DFT results

With PBEsol, we obtain for wurtz-stannite Ag<sub>2</sub>S<sub>4</sub>SiZn a calculated band gap E<sub>g</sub> of 1.33 eV. In experiments on Ag2S4SiZn (Pc), the optical gap is 3.28 eV. With HSE06, we obtain for AlAsCd<sub>2</sub>N<sub>4</sub> (#31) a calculated band gap E<sub>g</sub> of 1.98 eV. Calculations on AuGeLu (#186) (ε_[1-100] = +1%, uniaxial) with r2SCAN yield a calculated band gap E<sub>g</sub> of 0.00 eV. With mBEEF, we obtain for Cu<sub>3</sub>Si (#25) a calculated band gap E<sub>g</sub> of 0.00 eV. Calculations on Fe2GaV (Fm-3m) (-2.25% biaxial strain in the (001) plane, other dimensions held) with r2SCAN+SOC yield a calculated band gap E<sub>g</sub> of 0.00 eV. Calculations on AgCu<sub>2</sub>PS<sub>4</sub> (#31) (+2.4% [010] uniaxial strain, lateral dimensions fixed) with HSE06 yield a calculated band gap E<sub>g</sub> of 2.39 eV. Calculations on HfPt4Se9Te (P3m1) (+1.6% biaxial strain in the (0001) plane) with r2SCAN+D3(BJ) yield a calculated band gap E<sub>g</sub> of 0.00 eV. Calculations on Cu<sub>2</sub>GeS<sub>2</sub>Te (#44) (under an applied pressure of 12 GPa) with r2SCAN+D3(BJ)-ATM+SOC yield a calculated band gap E<sub>g</sub> of 0.46 eV. Calculations on AgF<sub>2</sub>Na (#11) with HSE06 yield a calculated band gap E<sub>g</sub> of 2.62 eV. With r2SCAN+rVV10, we obtain for AgTeF6 (Fm-3m) (+1.6% biaxial strain in the (111) plane) a calculated band gap E<sub>g</sub> of 0.00 eV. With HSE06, we obtain for NbSe2 (P42/mnm) (at 2.5 GPa) a calculated band gap E<sub>g</sub> of 0.00 eV. When NbSe2 (P63/mmc) at ambient pressure is measured, the band gap is 0 eV (a metal, no gap). With HSE06, we obtain for tetragonal Heusler FeRh<sub>2</sub>Sb a calculated band gap E<sub>g</sub> of 0.00 eV. With HSE06, we obtain for ZnFeP2O7 (P1) a calculated band gap E<sub>g</sub> of 3.85 eV. Calculations on AuGaMg<sub>2</sub>Se<sub>4</sub> (#121) (under an applied pressure of 2 GPa) with MN15 yield a calculated band gap E<sub>g</sub> of 3.41 eV. With rVV10, we obtain for CdI<sub>6</sub>Sn<sub>2</sub> (#12) (ε_[100] = +0.5%, uniaxial) a calculated band gap E<sub>g</sub> of 1.28 eV. Calculations on Al<sub>2</sub>Li<sub>2</sub>SSe<sub>3</sub> (#5) with r2SCAN yield a calculated band gap E<sub>g</sub> of 3.60 eV. With LDA, we obtain for GeSn<sub>2</sub> (#156) a calculated band gap E<sub>g</sub> of 0.00 eV. With optB88-vdW, we obtain for GaTe (Cm) a calculated band gap E<sub>g</sub> of 0.19 eV. When GaTe (C2/m) is measured, the band gap is 1.79 eV (roughly, extrapolated from 10 K, by photoreflectance, on a single crystal). Calculations on calcite CaCO3 (R-3c) (+2.25% biaxial strain in the (10-10) plane, other dimensions held) with MN12-SX yield a calculated band gap E<sub>g</sub> of 6.80 eV. With r2SCAN+D4, we obtain for HgSTe<sub>4</sub>Zn<sub>4</sub> (#160) a calculated band gap E<sub>g</sub> of 0.21 eV. With HSE06, we obtain for C<sub>3</sub>Ge<sub>4</sub>Sn (#156) a calculated band gap E<sub>g</sub> of 0.00 eV. With HSE06, we obtain for CN (#58) (biaxially strained by -3% in the (010) plane) a calculated band gap E<sub>g</sub> of 5.61 eV. With B1WC, we obtain for Ga<sub>5</sub>In<sub>3</sub>S<sub>3</sub>Se<sub>5</sub> (#156) (biaxially strained by +0.75% in the (0001) plane) a calculated band gap E<sub>g</sub> of 1.43 eV. With HISS+SOC, we obtain for Cd<sub>7</sub>S<sub>2</sub>Se<sub>2</sub>Te<sub>3</sub> (#160) (lattice fixed to that of Hg<sub>7</sub>S<sub>2</sub>Se<sub>2</sub>Te<sub>3</sub>) a calculated band gap E<sub>g</sub> of 0.81 eV.